DFT results

We ran r2SCAN on Sc5In in Cmmm and found that its maximum sphere-projected spin moment is 0.45 μB.
We ran r2SCAN on tetragonal Sc-Ti-Co-Al compound ScTiCo4Al2 in P4/mmm, no. 123 and found that its maximum sphere-projected spin moment is 0.98 μB and its ΔE (lowest non-altermagnetic order minus lowest altermagnetic order) is -54 meV per magnetic atom.
We ran r2SCAN+U on monoclinic Cr3Li4Nb2O16V3 in Cm, no. 8 and found that its maximum sphere-projected spin moment is 2.40 μB.
We ran r2SCAN on orthorhombic yttrium iron carbide (Y2FeC4) in Ibam, no. 72 and found that its maximum sphere-projected spin moment is 0.51 μB.
When ScMnSn in P-62m is calculated with r2SCAN, the maximum sphere-projected spin moment is 3.83 μB.
When NiPt6Cu in P4/mmm is calculated with r2SCAN, the maximum sphere-projected spin moment is 1.08 μB.
We ran r2SCAN on monoclinic hafnium manganese silicide (Hf2Mn3Si4) in P2_1/c, no. 14 and found that its maximum sphere-projected spin moment is 2.96 μB and its ΔE (lowest non-altermagnetic order minus lowest altermagnetic order) is -67 meV per magnetic atom.
When orthorhombic barium magnesium silicide (Ba6MgSi2) in Immm, no. 71 is calculated with r2SCAN, the maximum sphere-projected spin moment is 0.15 μB.
We ran r2SCAN+U on monoclinic manganese tungsten oxide (MnWO4) in C2/c, no. 15 and found that its maximum sphere-projected spin moment is 4.13 μB and its ΔE (lowest non-altermagnetic order minus lowest altermagnetic order) is -2.2 meV per magnetic atom. Experimentally, MnWO4 (wolframite, monoclinic P2/c) has an ordered moment of 4.5 μB (for Mn, 9 K, neutron diffraction).
We ran r2SCAN on MnZnSn4 in I4/mcm and found that its maximum sphere-projected spin moment is 3.62 μB.
We ran r2SCAN+U on Ra2LuMoO6 in Immm and found that its maximum sphere-projected spin moment is 0.55 μB.
When orthorhombic iron nickel copper germanide (FeNiCuGe2) in Pmma, no. 51 is calculated with r2SCAN, the maximum sphere-projected spin moment is 2.21 μB and the ΔE (lowest non-altermagnetic order minus lowest altermagnetic order) is -298 meV per magnetic atom.
When orthorhombic rubidium nickel oxide (Rb3NiO3) in Cmcm, no. 63 is calculated with r2SCAN+U, the maximum sphere-projected spin moment is 1.72 μB.
When rhombohedral lithium uranium selenide (Li7USe6) in R3, no. 146 is calculated with r2SCAN, the maximum sphere-projected spin moment is 1.32 μB.
When rhombohedral Co-Ni-Rh-Ir compound CoNiRhIr in R3m, no. 160 is calculated with r2SCAN, the maximum sphere-projected spin moment is 2.11 μB.
When monoclinic CaFeLaO6Ta in Pc, no. 7 is calculated with r2SCAN+U, the maximum sphere-projected spin moment is 3.45 μB and the ΔE (lowest non-altermagnetic order minus lowest altermagnetic order) is -3.4 meV per magnetic atom.
When rhombohedral sodium yttrium plutonium oxide (Na2YPuO6) in R3, no. 146 is calculated with r2SCAN+U, the maximum sphere-projected spin moment is 1.25 μB.
We ran r2SCAN on L11 CuNi and found that its maximum sphere-projected spin moment is 0.45 μB.
When trirutile NiO6Ta2 is calculated with r2SCAN+U, the maximum sphere-projected spin moment is 1.71 μB and the ΔE (lowest non-altermagnetic order minus lowest altermagnetic order) is -4.0 meV per magnetic atom. When NiO6Ta2 (P42/mnm) is measured, the ordered moment is 1.6 μB (for Ni, 1.5 K, neutron powder diffraction).
When orthorhombic Ti-Nb-In compound Ti6NbIn5 in Cmmm, no. 65 is calculated with r2SCAN, the maximum sphere-projected spin moment is 0.71 μB and the ΔE (lowest non-altermagnetic order minus lowest altermagnetic order) is -7.4 meV per magnetic atom.
When α-As2Cu2O7 is calculated with r2SCAN, the maximum sphere-projected spin moment is 0.70 μB and the ΔE (lowest non-altermagnetic order minus lowest altermagnetic order) is -16 meV per magnetic atom.
When tetragonal Co-Pt-Cu compound CoPt9Cu2 in P4/mmm, no. 123 is calculated with r2SCAN, the maximum sphere-projected spin moment is 2.33 μB.
When rhombohedral sodium scandium chromium telluride (Na4Sc3CrTe8) in R-3m, no. 166 is calculated with r2SCAN+rVV10, the maximum sphere-projected spin moment is 3.24 μB.
We ran r2SCAN on LaScIn in P4/nmm and found that its maximum sphere-projected spin moment is 0.45 μB.
We ran r2SCAN on CaPtF5 in C2/c and found that its maximum sphere-projected spin moment is 0.44 μB, its average spin splitting in the highest 1 eV of occupied states is 0.003 eV, its average spin splitting in the lowest 1 eV of unoccupied states is 0.003 eV and its ΔE (lowest non-altermagnetic order minus lowest altermagnetic order) is -0.1 meV per magnetic atom.
We ran r2SCAN on monoclinic Cr-Pd-Au compound CrPd6Au5 in P2/m, no. 10 and found that its maximum sphere-projected spin moment is 3.49 μB.
When cubic Ti-Co compound Ti2Co in Fd-3m, no. 227 is calculated with r2SCAN, the maximum sphere-projected spin moment is 0.83 μB.
When monoclinic sodium yttrium plutonium telluride (Na3Y2PuTe6) in C2/m, no. 12 is calculated with r2SCAN+rVV10, the maximum sphere-projected spin moment is 4.96 μB.
We ran r2SCAN on rhombohedral palladium scandium oxide (PdSc3O6) in R-3, no. 148 and found that its maximum sphere-projected spin moment is 1.26 μB.
We ran r2SCAN+U on Ba2CrZrO6 in I4/mmm and found that its maximum sphere-projected spin moment is 1.70 μB.
When monoclinic RbCu2(SO4)2(OH)·H2O in Cm, no. 8 is calculated with r2SCAN+U, the maximum sphere-projected spin moment is 0.75 μB, the average spin splitting in the highest 1 eV of occupied states is 0.040 eV, the average spin splitting in the lowest 1 eV of unoccupied states is 0.008 eV and the ΔE (lowest non-altermagnetic order minus lowest altermagnetic order) is 0.0 meV per magnetic atom.
When CeTi2O5 in P-1 is calculated with r2SCAN+U, the maximum sphere-projected spin moment is 0.95 μB and the ΔE (lowest non-altermagnetic order minus lowest altermagnetic order) is -32 meV per magnetic atom.